| formula | space group | system | functional | remark | result | expt. |
|---|---|---|---|---|---|---|
| GeScSiV | P21 | m/n superlattice, m = 2, n = 2 | LDA | - | density of states within about 0.4 eV of the Fermi level 0.619 states/eV per atom | - |
| Co2FeNi2Ru | Pm | m/n superlattice, m = 1, n = 1 | PBE | - | mean distance from Fe to its 12 nearest neighbours 2.547 Å; mean distance from Ru to its 12 nearest neighbours 2.552 Å | - |
| indium(II) selenide | - | ultrathin sheet, 180°-twisted bilayer, Se-on-Se stacking | PET-OMat-S+D3(BJ) (machine-learned potential) | - | binding energy of the two layers 0.190 J/m² | - |
| GeHg2O6Pb | R32 | m/n superlattice, m = 2, n = 2 | PBEsol | - | density 10.38 g/cm³; mean distance to the nearest neighbour 2.043 Å; lattice constant a 5.546 Å; lattice constant c 28.00 Å; mean distance from Pb to its 6 nearest neighbours 2.170 Å; mean distance from Ge to its 6 nearest neighbours 1.955 Å | - |
| AlGaIn2N6Sc2 | Cm | m/n superlattice, m = 1, n = 1 | PET-OMat-S (machine-learned potential) | - | formation energy -0.86 eV per atom | - |
| AuBi8Pd | C222 | - | MACE-MPA-0 (machine-learned potential) | - | shear modulus (Hill average) 8.81 GPa; Young's modulus (Hill average) 25.07 GPa; highest zone-centre vibration of the computed cell 104.8 cm⁻¹; Poisson's ratio (Hill average) 0.423; longitudinal speed of sound in a polycrystal 2.437 km/s; transverse speed of sound in a polycrystal 0.892 km/s | - |
| zinc-blende Si0.5Ge0.5 | F-43m | m/n superlattice, m = 1, n = 1 | PET-OMat-S (machine-learned potential) | - | volume 22.0 Å³ per atom | - |
| Ge2PdPt | Pmc21 | - | optB86b-vdW | doubtful: it includes the strain energy of another functional's geometry | formation energy -0.46 eV per atom | - |
| GePbPd2 | Pmn21 | - | PET-OMat-S (machine-learned potential) | - | bulk modulus 93 GPa | - |
| LaThAg4 | P6/mmm | 1 + 1 superlattice | r2SCAN | - | elastic constant C33 68.92 GPa; elastic constant C44 24.47 GPa; Poisson's ratio (Hill average) 0.347; longitudinal speed of sound in a polycrystal 3.278 km/s; transverse speed of sound in a polycrystal 1.587 km/s; elastic Debye temperature 184.9 K | - |
| CuPt-ordered GaP0.5As0.5 | - | - | PBE | - | formation energy -0.40 eV per atom | - |
| BaPbHfSnO6 | P4/mmm | 2 + 2 superlattice | PBEsol | - | volume 13.9 Å³ per atom | - |
| SeTeW | - | ultrathin sheet, bilayer, 180° twist, Te on top of W | rev-vdW-DF2 | doubtful | electron affinity 4.68 eV | - |
| AgBaBi | P63/mmc | - | RPBE | - | volume 35.7 Å³ per atom | volume 32.17 Å³/atom (293 K, diffraction) |
| SSeSn4Te2 | Pm | - | rev-vdW-DF2 | - | electron effective mass 0.21 electron masses | - |
| Co4Sn2TiV | P4/mmm | m/n superlattice, m = 1, n = 1 | LDA | doubtful | density of states within about 0.4 eV of the Fermi level 0.928 states/eV per atom; spin polarisation near the Fermi level 10.50 % | - |
| ordered GeS0.25Se0.75 | Pm | - | rev-vdW-DF2 | - | electron effective mass 0.24 electron masses | - |
| Ag4AlMgSc2 | P4/nmm | m/n superlattice, m = 2, n = 2 | PET-OMAD-S (machine-learned potential) | - | volume 17.8 Å³ per atom | - |
| ordered HgTe0.5Se0.5 | P3m1 | m/n superlattice, m = 1, n = 1 | Stillinger-Weber (force field) | - | volume 30.8 Å³ per atom | - |
| CdHg2S2Te2Zn | P3m1 | m/n superlattice, m = 1, n = 1 | PBEsol+D3 | doubtful: it includes the strain energy of another functional's geometry | formation energy -0.31 eV per atom | - |
| Ge2LaNi2 | I4/mmm | - | LDA+SOC | - | calculated band gap 0.00 eV | band gap 0 eV (a metal, no gap) |
| Ag2AlInTe4 | P2221 | 2 + 2 superlattice | r2SCAN | - | formation energy -0.40 eV per atom | - |
| HgMg2PbSe4 | P3m1 | m/n superlattice, m = 1, n = 1 | PET-OMAD-S (machine-learned potential) | - | volume 29.6 Å³ per atom | - |
| Au3CuSb2Sn2 | P2 | m/n superlattice, m = 2, n = 2 | r2SCAN | - | density of states within about 0.4 eV of the Fermi level 0.387 states/eV per atom | - |
| bismuth(III) telluride | - | ultrathin sheet | HSEsol | - | ionization energy 5.87 eV | - |
| hafnium(IV) chloride | P2/c | - | r2SCAN+D3(BJ) | doubtful | hole mass (harmonic mean over directions) 1.719 m_e | - |
| CdHg2S3Se3Zn3 | Cm | m/n superlattice, m = 2, n = 2 | Stillinger-Weber (force field) | - | volume 23.8 Å³ per atom | - |
| AsGaInN | Pmm2 | - | PBE+D3(BJ) | - | density of states within about 0.4 eV of the Fermi level 0.214 states/eV per atom | - |
| BiBrInP | - | ultrathin sheet | PBE+D3(BJ) | doubtful | work function 4.89 eV | - |
| Al2As3Ga2Sb | C2 | - | PET-MAD-S 1.6 (machine-learned potential) | - | volume 24.3 Å³ per atom | - |
| AlAs2Ga2InP2 | Pm | m/n superlattice, m = 3, n = 3 | PBEsol+D3(BJ) | - | electron effective mass 0.09 electron masses | - |
| CdF2 | - | sheet, two layers, turned 180°, F over F | r2SCAN+rVV10 | - | electron affinity 5.03 eV | - |